{"compound": "orthorhombic lanthanum scandate", "space_group": "No. 62", "method": "DFT (r2SCAN)", "theoretical minimum vertical gap between the valence and conduction bands [eV]": 4.50, "experiment": "band gap 6.0 eV (onset of optical conductivity)"}
{"compound": "Al2BaSe4", "space_group": "No. 97", "method": "HSEsol", "magnetic moment per atom [μ_B/atom]": 0.00}
{"compound": "BiI3Rb4Sn", "space_group": "No. 160", "method": "r2SCAN+rVV10", "magnetic moment per atom [μ_B/atom]": 0.00}
{"compound": "ordered W0.25Mo0.75O3", "space_group": "No. 6", "method": "hybrid DFT (HSE06)", "theoretical band gap [eV]": 0.00}